r²SCAN predicts that orthorhombic Ti3HfSi4 (Pmc2_1) has a calculated energy gap of 0.00 eV.

r²SCAN gives trigonal NbSeTe (P3m1) a calculated energy gap of 0.00 eV.

Measurements on SiC (R3m) find a band gap of 2.86 eV (21R, exciton energy gap, at 4.2 or 6 K). rev-vdW-DF2 gives 21R-SiC a calculated energy gap of 1.89 eV.

GGA-PBEsol predicts that trigonal Zn8S5Se3 (P3m1) ((0001) biaxial strain, ε = +3%) has a calculated energy gap of 1.33 eV.

In the lab, Ga3InN4 (alloy, P63mc) shows a band gap of 2.55 eV (film, 105 nm, 295 K, optical transmission). HSE06@PBE gives trigonal Ga3InN4 (P3m1) (uniaxial strain ε = -1% along [0001]) a calculated energy gap of 1.93 eV.

LAK predicts that orthorhombic GaIn3PAs3 (Pmm2) (uniaxial strain ε = -1.5% along [100]) has a calculated energy gap of 0.51 eV.

HSE03 predicts that monoclinic NbBiBr8 (C2/m) has a calculated energy gap of 0.68 eV.

HSE06+D3(BJ) predicts that tetragonal Sn2InCuP4 (I-4) (uniaxial strain ε = +2.4% along [001]) has a calculated energy gap of 0.93 eV.

GGA-PBEsol predicts that Cs4RhCuC4 (P-3m1) has a calculated energy gap of 0.99 eV.

LDA predicts that rhombohedral SiGe9 (R3m) has a calculated energy gap of 0.20 eV.

Measurements on unstrained Ag2O (Pn-3m) find a band gap of 1.34 eV (powder, UV-Vis diffuse reflectance). HSE predicts that cubic Ag2O (Pn-3m) ((001) biaxial strain, ε = -1%) has a calculated energy gap of 1.21 eV.

GGA-PBEsol predicts that trigonal Sc2YLaO6 (P-3m1) (shear strain of +5.4% between the [11-20] and [0001] directions) has a calculated energy gap of 3.23 eV.

In the lab, unstrained ZnS0.5Te0.5 (alloy) shows a band gap of 2.36 eV. HSE06@PBE predicts that Zn2STe (P3m1) (-2.25% biaxial strain in the (11-20) plane, other dimensions held) has a calculated energy gap of 1.11 eV.

vdW-DF-cx gives Al3NPAs (P3m1) (-0.75% uniaxial strain along [0001]) a calculated energy gap of 0.00 eV.

GGA-PBEsol predicts that GeSi5 (I-4m2) (at 2 GPa) has a calculated energy gap of 0.39 eV.

GGA-PBEsol predicts that a 2D slab of AlSb has a calculated energy gap of 0.51 eV.

PBE+D3(BJ) predicts that Sn2S3Se (Cm) (at 6 GPa) has a calculated energy gap of 0.36 eV.

LDA gives trigonal Co7Ge2Si2 (P3m1) a calculated energy gap of 0.00 eV.

Experiment gives ReO3 (Pm-3m) a band gap of 0 eV (a metal, no gap). LDA gives cubic ReO3 (Pm-3m) (started as Im-3) a calculated energy gap of 0.00 eV.

GGA-PBEsol gives hexagonal Ni2LaSi3 (P6/mmm) ((0001) biaxial strain, ε = +2.4%) a calculated energy gap of 0.00 eV.

vdW-DF-cx gives rhombohedral In2Sc3N5 (R-3m) (uniaxial strain ε = -3.6% along [0001]) a calculated energy gap of 1.23 eV.

B3LYP gives rhombohedral CuCNSe (R3m) (keeping the CuCNS lattice) a calculated energy gap of 3.08 eV.

In experiments on GaCuO2 (delafossite), the optical gap is 3.6 eV (direct absorption edge). HSE06+D3(BJ)-ATM predicts that 2H-GaCuO2 has a calculated energy gap of 2.16 eV.

HSE06@PBE gives orthorhombic GeSi2O6 (C222) (uniaxial strain ε = +3% along [001]) a calculated energy gap of 6.43 eV.